First-principles data

At the r²SCAN level, Ti2CN (R-3m) shows a volume per atom of 10 Å3/atom.

At the GGA-PBEsol level, CoNiSi2 (P4/mmm) (-3.6% biaxial strain in (100), no Poisson relaxation) shows a lowest ω_opt(Γ) (< 0 if imaginary) of 155.5 1/cm.

At the MACE-MPA-0 (machine-learned potential) level, HfSi3C4 (P3m1) (remark: without LO-TO splitting) shows a maximum zone-center phonon frequency (no LO-TO splitting) of 778 1/cm.

Measurements on unstrained Cs3Bi2Br9 (P-3m1) find a volume of 38.79 Å³/atom (diffraction). According to PET-MAD-S 1.6 (machine-learned potential), vacancy-ordered layered perovskite cesium bismuth bromide (+1.5% strain applied along the [1-100] axis) has a volume per atom of 40 Å3/atom.